Calculations on InAlB2N4 [P3m1] with SevenNet-0 (machine-learned potential) yield a bulk modulus of 178 GPa. With PET-OMAD-S (machine-learned potential), we obtain for orthorhombic GeSi₈C [No. 44] an elastic Debye temperature of 564.0 K. With SCAN, we obtain for 2H-silicon carbide [No. 186] (started as wurtzite) (remark: doubtful: it includes the strain energy of another functional's geometry) an energy relative to the R3m structure of 2.49 meV/atom. Calculations on spinel MnLu₂S₄ (+1% uniaxial strain along [110]) with GGA-PBEsol yield a volume of 22.2 Å³ per atom. When unstrained MnLu2S4 (Fd-3m) is measured, the volume is 23.26 Å³/atom (diffraction). Calculations on wurtzite indium nitride with RPBE yield a volume of 16.9 Å³ per atom. Experimentally, it has a volume of 15.39 Å³/atom (diffraction). With GGA-PBE, we obtain for an atomically thin sheet of boron antimonide (+3.6% biaxial strain in its plane) an energy relative to the unstrained cell of 54.66 meV/atom and a mean in-plane stress, positive in tension of 3.688 N/m. With SevenNet-0+D3(BJ) (machine-learned potential), we obtain for tetragonal Sn₂BiNaO₆ [No. 123] a volume of 13.3 Å³ per atom. Calculations on monoclinic LuLaK₂Te₄ [No. 12] with MACE-MPA-0+D3(BJ) (machine-learned potential) yield a volume of 35.3 Å³ per atom.